Simulation summary

Crystal, Space group, Case, Functional, Remark, Result, experiment
IrRu₅, Cmmm, -1% equibiaxial strain in (001), DFT (LDA), -, density of electronic states g(E) within roughly 0.2 eV on either side of the Fermi level 0.989 states/eV per atom, -
C₂₄H₁₈N₆, P-1, at 1 gigapascals, rVV10, -, cell volume per atom 9.1 Å^3/atom, "C24H18N6 (P-1) at ambient pressure: volume 10.20 Å³/atom (298 K, diffraction)"
CH₄N₂Te, Pnma, -, TASK, doubtful, harmonic average of the effective mass of holes over crystal directions 1.653 m0, -
Ag₃AsO₄ (silver arsenate), R3c, +1% [11-20] uniaxial strain, DFT-HSE06, -, calculated bandgap energy 1.29 eV, unstrained Ag3AsO4 (P-43n): band gap 1.6 eV (powder)
FeSCl₇, P1, -, r²SCAN+D3(BJ), -, crystal density 2.383 g/cm3; average distance from each atom to its closest neighbor 2.105 Å; unit cell dimension a 6.217 Å; b-axis lattice constant 8.089 Å; c-axis lattice parameter 9.607 Å; average distance from the S site to its 3 nearest neighbors 2.003 Å, -
Nb₆AgPd₃, Amm2, -, DFT-HSE06, -, cell volume per atom 16.9 Å^3/atom, -
O (oxygen), P4₂/mnm, -, sX-LDA, -, largest local magnetic moment (spin contribution) 0.896 Bohr magnetons, -
CoGeO₃ (cobalt metagermanate), R32, spin-restricted, LDA+U, doubtful: it includes the strain energy of another functional's geometry, relative energy (reference: run with ferromagnetic initial moments) 1367 meV per Co atom, -
In₅GaAlN₇, R3m, -0.5% [0001] uniaxial strain, DFT-r2SCAN, -, E_strained − E_unstrained 0.394 meV atom⁻¹; uniaxial stress (tension positive) -1.920 GPa, -
MgTaAu₆, P4/mmm, -1.2% equibiaxial strain in (100), DFT-r2SCAN, -, c-axis lattice parameter 8.284 Å; crystal density 16.43 g/cm3; average distance from each atom to its closest neighbor 2.877 Å; shortest Au nearest-neighbour distance 2.865 Å; d_max from Au to its first coordination shell 2.973 Å; lattice strain Δd/d_0 of the (100) planes 2.247 %, -
VZrS₂Se₂, P-3m1, at 1 gigapascals, rev-vdW-DF2, -, volumetric strain -2.825 %, -
Pd₅ZnSb, P4/mmm, -, PET-OMAD-S (machine-learned potential), -, lowest optical-branch frequency at the BZ center (negative for an imaginary mode) 92.05 1/cm, -
Hf₂InN, R-3m, +2% [11-20] uniaxial strain, WC, -, density of electronic states g(E) within roughly 0.2 eV on either side of the Fermi level 0.417 states/eV per atom; Fermi-surface average of v_F 4.291 10⁵ m/s, -
Al₆In₂N, Fm-3m, -, PET-OMat-S (machine-learned potential), -, formation enthalpy 0.14 eV atom⁻¹, -
MnRuPtGa, R3m, -, DFT-r2SCAN, -, cell volume per atom 14.0 Å^3/atom, -
quaternary Heusler CrFeCoGe, F-43m, -, MACE-MPA-0 (machine-learned potential), -, G_VRH 49.38 GPa; Young's modulus (Voigt–Reuss–Hill average) 135.8 GPa; c11 203.4 GPa; c12 171.0 GPa; c44 99.49 GPa; ν_VRH 0.376, -
delafossite ScCuO2, R-3m, +3% biaxial strain in the (11-20) plane, TASK, doubtful, harmonic average of the effective mass of holes over crystal directions 1.123 m0, -
SrAg₄, I4/mmm, "ε_biax = +1.6% in the (100) plane, all other strains zero", DFT-r2SCAN, -, density of electronic states g(E) within roughly 0.2 eV on either side of the Fermi level 0.354 states/eV per atom; E_strained − E_unstrained 4.530 meV atom⁻¹; average in-plane stress (σ_xx + σ_yy)/2 (tensile > 0) 1.928 GPa, -
LaMnSiN, P4/nmm, -3.6% [001] uniaxial strain, DFT-PBEsol, -, magnetization M 0.30 μ_B/atom, -
ZrCdAl₂, P4/mmm, -, HSEsol+SOC, -, bulk modulus B_0 109 GPa, -
Au₆In₅Bi, R32, +1.5% [1-100] uniaxial strain, HSE12, -, density of electronic states g(E) within roughly 0.4 eV on either side of the Fermi level 0.296 states/eV per atom; E_strained − E_unstrained 0.218 meV atom⁻¹; uniaxial stress (tension positive) 0.351 GPa, -
Ge3SbO4F3, R3, -, r²SCAN+rVV10, -, harmonic average of the effective mass of holes over crystal directions 2.024 m0, -
Zr₃Ru₃GeSi₂, P-62m, -, DFT-r2SCAN, -, crystal density 8.062 g/cm3; average distance from each atom to its closest neighbor 2.600 Å; unit cell dimension a 6.664 Å; c-axis lattice parameter 3.779 Å; average distance from the Zr site to its 11 nearest neighbors 2.904 Å, -
NaGaSTe, Ima2, at 4.5 GPa, DFT-PBEsol, -, harmonic average of the effective mass of holes over crystal directions 0.598 m0, -